{"formula": "NiAl", "sg": "R-3m", "case": "(10-10) surface, 6.3 Å film", "xc": "PBE", "work function [eV]": 4.32, "measured": "NiAl (Pm-3m): work function 4.8 eV (single crystal, (110) face)"}
{"formula": "CoTi", "sg": "Pm-3m", "case": "(110) surface, 6.2 Å film", "xc": "r²SCAN", "remark": "doubtful", "work function [eV]": 4.32}
{"formula": "IrPd₂NiGe₂ (010) surface", "sg": "No. 11", "case": "7.5 Å thick film", "xc": "r²SCAN", "work function [eV]": 4.85}
{"formula": "LuScPt₂Bi₂ (11-20) surface", "sg": "No. 160", "case": "9.3 Å thick film", "xc": "PBE", "work function [eV]": 3.77}
{"formula": "B20 NiSi", "sg": "P213", "case": "(001) surface, 8.9 Å film", "xc": "r2SCAN+rVV10", "work function [eV]": 4.86, "measured": "NiSi (Pnma): work function 4.84 eV (approximate value)"}
{"formula": "Pd2PtCo3O6", "case": "(100) film, about 13 Å thick (on the ordered crystal's own axes), with Se for the outermost O", "xc": "LDA", "work function [eV]": 5.26}
{"formula": "TaWS₂Te₂", "sg": "No. 8", "case": "freestanding sheet, 2-layer stack", "xc": "r2SCAN+rVV10", "remark": "doubtful", "work function [eV]": 5.69}
{"formula": "Na2Au2PbGe", "sg": "Cm", "case": "(010) surface, 6.9 Å film", "xc": "PBE", "work function [eV]": 3.74}